{"formula": "fluorite TiO2", "xc": "LDA", "remark": "doubtful: it includes the strain energy of another functional's geometry", "energy difference ΔE relative to the anatase polymorph [meV atom⁻¹]": 221.8}
{"formula": "YIn2GaN4", "sg": "Pmm2", "xc": "MACE-MPA-0 (machine-learned potential)", "enthalpy of formation [eV/atom]": -0.26}
{"formula": "ZrCd2", "sg": "I4/mmm", "xc": "LDA+SOC", "mean density of states in a window of roughly ±0.2 eV centred on E_F [states/eV per atom]": 0.606, "average Fermi velocity [10⁵ m/s]": 5.639}
{"formula": "Al3PAsSb", "sg": "P3m1", "xc": "PET-OMat-S (machine-learned potential)", "cell volume per atom [Å3/atom]": 24.7}
{"formula": "Al6PAs3Sb2", "sg": "Pmm2", "case": "+2.4% strain along the [010] axis, no transverse cell relaxation", "xc": "MACE-MPA-0+D3(BJ) (machine-learned potential)", "E(ε) − E(0) [meV atom⁻¹]": 5.327, "uniaxial stress (tension positive) [GPa]": 2.886}
{"formula": "InAlN2", "sg": "P3m1", "xc": "B3LYP", "calculated minimum direct band gap [eV]": 2.557, "experimental value": "Al0.5In0.5N (alloy, wurtzite, P63mc): optical gap = 2.56 eV (film, sputtered on sapphire, degenerate n-type 10^20-10^21 cm-3, Burstein-Moss shifted)"}
{"formula": "Nb2Mo2SSe7", "sg": "P3m1", "case": "-0.8% uniaxial strain along [1-100]", "xc": "PBE+D3(BJ)", "lattice constant a [Å]": 3.315, "c lattice constant [Å]": 25.06, "density [g/cm^3]": 6.670, "average nearest-neighbor distance [Å]": 2.531, "smallest first-neighbour distance of selenium [Å]": 2.529, "first-shell Se bond distance (max.) [Å]": 2.591}
{"formula": "Au5Ag2", "sg": "R-3m", "case": "(0001) biaxial strain, ε = +0.75%", "xc": "EAM (force field)", "E(ε) − E(0) [meV atom⁻¹]": 1.151, "mean in-plane stress σ_∥ (positive = tensile) [GPa]": 1.437}
{"formula": "HfZr2TiO8", "sg": "C222", "xc": "HSE06", "calculated bandgap energy [eV]": 4.52}
{"formula": "InGaO3", "sg": "C2/m", "xc": "rSCAN", "electron effective mass [m_e]": 0.21}
{"formula": "Cu2ZnZrS4", "sg": "I-4", "xc": "GGA-PBE", "cell volume per atom [Å3/atom]": 20.3}
{"formula": "YNbPtZn", "sg": "Pm", "case": "(001) in-plane biaxial strain of +1%, no out-of-plane cell relaxation", "xc": "GGA-PBE", "average nearest-neighbor distance [Å]": 2.705, "smallest first-neighbour distance of niobium [Å]": 2.643, "first-shell Nb bond distance (max.) [Å]": 3.447}
{"formula": "GdYTe2", "sg": "P-6m2", "case": "+2.4% biaxial strain in the (11-20) plane", "xc": "GGA-PBEsol", "average Fermi velocity [10⁵ m/s]": 1.544, "largest atomic spin magnetic moment [μ_B]": 6.988, "E(ε) − E(0) [meV atom⁻¹]": 12.54, "mean in-plane stress σ_∥ (positive = tensile) [GPa]": 2.885}
{"formula": "HfSnS2Se2", "sg": "C2", "xc": "GGA-PBEsol", "bulk modulus B [GPa]": 12}
{"formula": "Cs2PbSnI6", "sg": "Pmc2_1", "case": "(001) biaxial strain, ε = +1.5%", "xc": "HSE06@PBE", "calculated minimum direct band gap [eV]": 2.781, "experimental value": "Cs2PbSnI6 (alloy, Pnma): band gap = 1.35 eV (film, optical absorption onset)"}
{"formula": "SnSi2", "sg": "I-4m2", "xc": "GGA-PBE", "remark": "without LO-TO splitting", "ω_max(Γ) [1/cm]": 427}
{"formula": "Al5InN6", "sg": "P4/mmm", "xc": "LDA", "calculated minimum direct band gap [eV]": 3.571}
{"formula": "H2Cd2SiO5", "sg": "Imm2", "case": "in the unit cell of H2Zn2SiO5", "xc": "revTPSS", "calculated bandgap energy [eV]": 2.16}
{"formula": "SrCaPCl", "sg": "P4/mmm", "xc": "WC", "minimum optical phonon frequency ω_min at the Γ point (imaginary modes negative) [1/cm]": 92.68}
{"formula": "TaW2Mo2C5", "sg": "P3m1", "case": "P3m1 ordering, 17% unlike pairs", "xc": "GGA-PBEsol", "cell volume per atom [Å3/atom]": 10.4}
{"formula": "BaSrZr2O6", "sg": "Pmm2", "case": "under uniaxial strain of +3% in the [001] direction", "xc": "PBEsol0", "calculated bandgap energy [eV]": 5.66}
{"formula": "Fe3Mn2Ni", "sg": "P4/mmm", "xc": "GGA-PBEsol", "net magnetic moment μ [μB per atom]": 1.50}
{"formula": "GeSi2", "sg": "Cm", "case": "(001) biaxial strain, ε = -0.75%", "xc": "HSE06@PBE", "calculated bandgap energy [eV]": 0.95}
{"formula": "SrAl2ZrO6", "sg": "P4/mmm", "xc": "GGA-PBE", "calculated bandgap energy [eV]": 1.74}